We ran DFT (r2SCAN) on a neutral Cu vacancy in Ba3RuCu2O9 (P-3m1) (30-atom cell) (remark: doubtful) and found that its density of states N(E) averaged over approximately EF ± 0.4 eV is 0.405 states/eV per atom and its maximum atom-resolved spin moment is 1.028 Bohr magnetons.

Experiment gives undoped LiBr (Fm-3m) an optical gap of 7.2 eV (lowest absorption peak). When a substitutional tellurium impurity at the bromine site in LiBr (lithium bromide) (P4₂/mnm) (1 out of 16) is calculated with DFT (PBEsol), the computed largest eigenvalue gap in the neighborhood of the Fermi level is 3.076 eV and the computed HOMO-LUMO energy gap ΔEHL is 0.439 eV.

When a substitutional palladium impurity at the copper site (site 3 of 4) in Mg-Y-Cu compound MgY₃Cu₈ (Cm) (1 out of 24) is calculated with hybrid DFT (HSE06), the substitution energy is -1.37 eV.

We ran DFT (r2SCAN) on a (101̄0)-oriented 4H-SiC surface (P6₃mc) (5.3-Å-thick slab passivated with hydrogen) and found that its film thickness t between the outermost non-hydrogen atom centers is 4.405 Å and its minimum pair distance r_min (H atoms omitted) is 1.871 Å.

We ran HSE12s on a (100)-oriented surface of Cu-Zn compound CuZn₈ (I4/mmm) (t_film = 8.0 Å) (remark: doubtful) and found that its density of states N(E) averaged over approximately EF ± 0.2 eV is 0.330 states/eV per atom.

Experimentally, Sn3N4 (Fd-3m) has a band gap of 1.55 eV (γ, spinel). When spinel Sn₃N₄ (Fd3̄m) is calculated with M08-SO, the computed band-gap energy is 4.20 eV.

We ran DFT (r2SCAN) on a (010)-oriented surface of Sr-Pt-Sn compound Sr₂Pt₂Sn (C2/c) (t_film = 8.9 Å) and found that its work function Φ is 3.15 eV.

We ran rVV10 on a neutral sulfur-site vacancy (site 6 of 7) in Hf₃TiS₇Se (Cm) (simulation box of 36 atoms) and found that its M_tot per cell is 1.994 Bohr magnetons and its maximum atom-resolved spin moment is 0.403 Bohr magnetons.

When a (112̄0)-oriented surface of In-Ga-Bi compound InGa₄Bi (P6/mmm) (t_film = 7.1 Å) is calculated with PBEsol+D3, the work function Φ is 4.08 eV.

We ran DFT (PBEsol) on a neutral W vacancy in V3W (P4/mmm) (32-atom cell) and found that its density of states N(E) averaged over approximately EF ± 0.4 eV is 1.334 states/eV per atom.

When the Co-Cu-Al compound CoCu₃Al (I4mm) is calculated with SevenNet-0 (machine-learned potential) (remark: doubtful: it relaxed to a cell whose proportions differ from the given one's by over 8%), the volume is 12.1 Å³ per atom.

When a (010)-oriented surface of Sr-Ca compound Sr₅Ca (Pmmn) (t_film = 18.7 Å) is calculated with rev-vdW-DF2, the work function Φ is 2.52 eV.

We ran HSE06@PBE on a freestanding sheet of Sn₃Se₂S₄ (P1̄) (1 monolayer) and found that its EA is 4.94 eV.

We ran DFT (r2SCAN) on a neutral Ga interstitial in Ga2Al2P3As (Pm) (32-atom cell) and found that its largest displacement magnitude among host-lattice atoms is 0.238 Å.

We ran optPBE-vdW on a (010)-oriented surface of MgCd₂S₃ (magnesium cadmium sulfide) (Cmc2₁) (t_film = 10.6 Å) and found that its EA is 4.29 eV.

When a freestanding sheet of Ge₄SSe₂Te is calculated with WC, the EA is 3.46 eV.